First-principles data

Formula; Space group; Case; Functional; Result; lab value
BiO2 (bismuth dioxide); No. 15; -0.8% [100] uniaxial strain; vdW-DF3-opt2; volume 14.3 Å³/atom; unstrained BiO2 (C2/c): volume 13.98 Å³/atom (diffraction)
ordered Mo0.4W0.6C; No. 38; -; MACE-MPA-0 (machine-learned potential); volume 10.3 Å³/atom; -
RbAlIn2I6; No. 146; -; DFT (PBEsol); volume 42.6 Å³/atom; -
Au2InAlS2Se2; No. 1; -; MACE-MPA-0 (machine-learned potential); lowest optical phonon at the zone centre (negative if imaginary) 40.46 cm⁻¹; -
ScY2AlN4; I-4; -; MACE-MPA-0 (machine-learned potential); volume 15.3 Å³/atom; -
Y2ScGaN4; No. 47; -; DFT (r2SCAN); volume 12.8 Å³/atom; -
zinc-blende ZnS; F-43m; -2% uniaxial strain along [001]; SCAN+rVV10; "energy relative to the unstrained cell 1.502 meV/atom; uniaxial stress, positive in tension -1.018 GPa"; -
pyrite-type SiN2; -; -; DFT (r2SCAN); volume 7.3 Å³/atom; -